Computed values

PtTe (platinum telluride) in #166 by LDA → N(E) within ~0.2 eV of EF 0.465 states/eV per atom, average electron speed at the Fermi level 8.037 10⁵ m/s
SiGe in #160, fixed SiSn cell by PBE (remark: doubtful) → N(E) within ~0.2 eV of EF 0.049 states/eV per atom
HfTiSiGe in Pmm2 by PBEsol → N(E) within ~0.2 eV of EF 0.444 states/eV per atom
Mn-Fe-Co compound MnFeCo in #107 by PBE → N(E) within ~0.2 eV of EF 1.159 states/eV per atom, average electron speed at the Fermi level 2.779 10⁵ m/s, spin polarization P close to the Fermi level 36.47 %, largest single-site spin moment (m_max) 2.365 Bohr magnetons
AuSn2Sb2 (gold tin antimonide) in #21 by PBEsol+D3(BJ) (remark: doubtful: the cells may differ in a second way, such as a distortion that only some of them made, so their differences needn't come from the stated change) → N(E) within ~0.2 eV of EF 0.472 states/eV per atom
Sr2HfRuO6 (strontium hafnium ruthenium oxide) in #12, +2% isotropic strain within the (001) plane by r²SCAN → N(E) within ~0.2 eV of EF 0.207 states/eV per atom, spin polarization P close to the Fermi level -100 %, largest single-site spin moment (m_max) 1.481 Bohr magnetons
γ-CuTi-type TiAg by LDA → N(E) within ~0.2 eV of EF 0.442 states/eV per atom, average electron speed at the Fermi level 4.101 10⁵ m/s
Si4C3Ge in #8, uniaxial [001] strain of -2% by PBEsol → N(E) within ~0.2 eV of EF 0.108 states/eV per atom, strain energy per atom 4.588 meV per atom, stress along the uniaxial loading direction (positive for tension) -5.676 GPa
SrMn2O3 (strontium manganese oxide) in #65 by PBEsol → N(E) within ~0.2 eV of EF 0.366 states/eV per atom, spin polarization P close to the Fermi level -38.79 %, largest single-site spin moment (m_max) 3.202 Bohr magnetons
W-Mo compound WMo2 in #69 by LDA (VWN) → N(E) within ~0.2 eV of EF 0.560 states/eV per atom, average electron speed at the Fermi level 7.570 10⁵ m/s
Eu3CdO4 (europium cadmium oxide) in #221 by r²SCAN → N(E) within ~0.2 eV of EF 0.809 states/eV per atom, spin polarization P close to the Fermi level 92.28 %, largest single-site spin moment (m_max) 6.613 Bohr magnetons
Ag in #225, pressurized to 6 GPa by WC → N(E) within ~0.2 eV of EF 0.251 states/eV per atom, average electron speed at the Fermi level 14.71 10⁵ m/s, direction-averaged ωp 9.473 eV, direction-averaged ρλ 8.177 10⁻¹⁶ Ω m² [experiment: Ag (Fm-3m) at ambient pressure: plasma energy = 9 eV (approximate, Drude plasma energy)]
TaNb4C5 (tantalum niobium carbide) in #166, +4.5% isotropic strain within the (0001) plane by LAK (remark: doubtful: the k-mesh, or the interpolation on it, may be too coarse) → N(E) within ~0.2 eV of EF 0.399 states/eV per atom
Pt3NiSi4 in Pm, -2% biaxial strain in the (010) plane by LAK → N(E) within ~0.2 eV of EF 0.242 states/eV per atom
MnFeTi2O6 (manganese iron titanium oxide) in #146 by RPBE (remark: not the ground state) → N(E) within ~0.2 eV of EF 0.392 states/eV per atom, spin polarization P close to the Fermi level -77.87 %, largest single-site spin moment (m_max) 4.220 Bohr magnetons
La2CoTiO6 in P4/mmm by PBEsol → N(E) within ~0.2 eV of EF 0.186 states/eV per atom, spin polarization P close to the Fermi level -11.27 %, largest single-site spin moment (m_max) 0.431 Bohr magnetons [experiment: La2CoTiO6 (P21/c): ordered moment = 2.88 μB (for Co, 1.5 K, neutron powder diffraction)]
AsNbTe4, 2D sheet by r²SCAN → N(E) within ~0.2 eV of EF 0.402 states/eV per atom
Pt-Ni-Al compound PtNiAl2 in #123, under +2.25% shear between [010] and [001] by PBEsol → N(E) within ~0.2 eV of EF 0.381 states/eV per atom, average electron speed at the Fermi level 7.569 10⁵ m/s, strain energy per atom 2.189 meV per atom, shear stress component 2.387 GPa
Nb2Mo3 in I4/mmm by LAK → N(E) within ~0.2 eV of EF 0.525 states/eV per atom
Na5PF2 in #123, pressurized to 12 GPa by rSCAN (remark: doubtful) → N(E) within ~0.2 eV of EF 0.085 states/eV per atom
SnSi2Ge3 in #156, uniaxial [1-100] strain of +1.6% by PBEsol → N(E) within ~0.2 eV of EF 0.048 states/eV per atom, strain energy per atom 1.959 meV per atom, stress along the uniaxial loading direction (positive for tension) 1.723 GPa
VN (vanadium nitride) in #225, fixed NbN cell by AM05 → N(E) within ~0.2 eV of EF 1.221 states/eV per atom, spin polarization P close to the Fermi level 31.46 %, largest single-site spin moment (m_max) 0.506 Bohr magnetons
CeAg2Ge2 (cerium silver germanide) in #139, fixed CeNi2Ge2 cell by AM05 (remark: doubtful) → N(E) within ~0.2 eV of EF 0.942 states/eV per atom
Ru-Ag-Ni compound Ru6AgNi in #187, fixed Co6AgNi cell by revTPSS → N(E) within ~0.2 eV of EF 1.188 states/eV per atom
rock salt HfC, +2% isotropic strain within the (001) plane by PBE+SOC → N(E) within ~0.2 eV of EF 0.136 states/eV per atom
TiPtSTe3, sheet, -0.75% biaxial strain in its plane by r2SCAN+rVV10 → N(E) within ~0.2 eV of EF 0.222 states/eV per atom
Zn3STe2 in #139 by MS2 → N(E) within ~0.2 eV of EF 0.224 states/eV per atom
Hf6CN3 in #6, +0.75% isotropic strain within the (100) plane by r²SCAN → N(E) within ~0.2 eV of EF 0.374 states/eV per atom, average in-plane normal stress (+ tensile, − compressive) 3.693 GPa
1T-NbSe2 in #164, -1.5% biaxial strain in (0001), no Poisson relaxation by LDA → N(E) within ~0.2 eV of EF 0.517 states/eV per atom, average electron speed at the Fermi level 5.543 10⁵ m/s
NaCl-type LaAs, -3.6% biaxial strain in (001), no Poisson relaxation by PBE (remark: doubtful) → N(E) within ~0.2 eV of EF 0.119 states/eV per atom
Pd-Cu compound Pd5Cu2 in #12, under +5.4% shear between [100] and [010] by PBE → N(E) within ~0.2 eV of EF 1.242 states/eV per atom, strain energy per atom 10.23 meV per atom, shear stress component 4.202 GPa
Co2PdSi6 in P-3m1 by PBEsol → N(E) within ~0.2 eV of EF 0.248 states/eV per atom